DFT results

Formula & Space group & Case & Method & Remark & CBM depth below vacuum [eV] & measured \\
\hline
C2 Pd1 Rb2 & P-3m1, trigonal & (11-20) face, 8.0 Å thick film & HSE06@PBE & - & 1.76 & - \\
orthorhombic GeS & Pnma & sheet, 5 layers & PBE+rVV10L & - & 3.66 & GeS (Pnma): electron affinity 4.11 eV (photoemission ionisation energy minus band gap) \\
vacancy-ordered double perovskite cesium hexabromostannate & Fm-3m, cubic & (111) face, 6.2 Å thick film & vdW-DF-cx & - & 4.32 & - \\
BAs (boron arsenide) & - & point defect Si$_{B}$ in a sheet, 1 out of 16 & PBE & - & 4.56 & - \\
Pb1 Sr1 Te2 & R-3m, rhombohedral & (11-20) face, 4.7 Å thick film & HSE06@PBE & - & 2.49 & - \\
Ge2 S1 Te1 & Cm, monoclinic & (010) face, 17.9 Å thick film & PBE & - & 4.03 & - \\
ScAlN2 & Pna21 & (010) surface, 6.8 Å film & HSE06 & - & 1.75 & - \\
wurtzite GaAs & P63mc & (11-20) surface, 10.0 Å film & PBEsol & - & 3.93 & GaAs (F-43m): electron affinity 4.07 eV (300 K) \\
Mo1 Se4 W1 & - & sheet & rev-vdW-DF2 & - & 3.88 & - \\
Ge3 Si1 & P6$_3$mc, hexagonal & (10-10) face, slab thickness 3.4 Å, H-passivated & HSE06@PBE & - & 2.87 & - \\
Bi1 Cl4 Li1 & C2/m, monoclinic & sheet, layer count 2 & PBE+D3(BJ) & - & 4.57 & - \\
MgCdS2 & P4/mmm & (110) surface, 8.0 Å film & PBE & - & 4.58 & - \\
Ge1 Si2 & Imm2, orthorhombic & (010) face, slab thickness 11.8 Å, H-passivated & PBE+rVV10L & - & 3.65 & - \\
Hf1 S8 Ti1 Zr2 & Amm2, orthorhombic & sheet, layer count 2 & LDA & doubtful & 5.72 & - \\
1T-hafnium disulfide & - & sheet, 1 monolayer & PBE+D3(BJ) & - & 5.14 & - \\
Ga2TeSe & R3m & sheet, 2 layers & LDA & doubtful & 4.06 & - \\
Bi2 Br1 Cl4 I1 & - & sheet & MS2 & doubtful & 4.15 & - \\
Cu2InAlO4 & P-3m1 & (10-10) surface, 13.5 Å film & PBE & - & 4.55 & - \\
beta-HfNBr & R-3m & sheet, 3 layers & LDA & - & 4.50 & - \\
In4 S1 Se2 Te1 & Pm, monoclinic & sheet, 1 monolayer & LAK & doubtful & 4.07 & - \\
GaSe & - & neutral Se vacancy in a sheet, 36-atom cell & PBEsol & - & 4.65 & - \\
CdSe (cadmium selenide) & Fm-3m, cubic & (110) face, 4.0 Å thick film & PBE & - & 4.19 & CdSe (hexagonal, P63mc): electron affinity 4.95 eV \\
Bi1 Sb1 Se3 & R3m, rhombohedral & sheet, layer count 2 & PBE+D3 & doubtful & 4.96 & - \\
alpha-PbO2-type germanium dioxide & - & (100) face, 6.5 Å thick film & HSE06@PBE & - & 6.03 & - \\
WMo2S3Se3 & Cm & sheet, 2 layers & PBE+D3(BJ) & doubtful & 3.72 & - \\
Al1 Ga1 In1 P3 & P3m1, trigonal & (11-20) face, 7.9 Å thick film & PBE & - & 4.00 & - \\
LiNbO$_3$ (lithium niobate) & C2/c, monoclinic & (001) face, 19.6 Å thick film & LAK & - & 3.55 & LiNbO3 (R3c): electron affinity 1.5 eV \\
alpha-cristobalite silica & P4$_1$2$_1$2, tetragonal & (001) face, 8.9 Å thick film & HSE06 & - & 4.03 & SiO2 (amorphous): electron affinity 0.9 eV (300 K, approximate) \\
Cd2 Hg1 Se1 Te2 & P3m1, trigonal & (11-20) face, 4.5 Å thick film & HSE06 & - & 3.50 & - \\
Al2 As3 Ga2 Sb1 & R3m, rhombohedral & (11-20) face, 10.4 Å thick film & LDA & - & 4.36 & - \\
CuPt-type InGaP$_2$ & - & (11-20) face, 6.0 Å thick film & PBE & - & 4.78 & - \\
InAs (indium arsenide) & - & (110) film, with a thickness of about 13 Å & PBEsol & - & 4.31 & - \\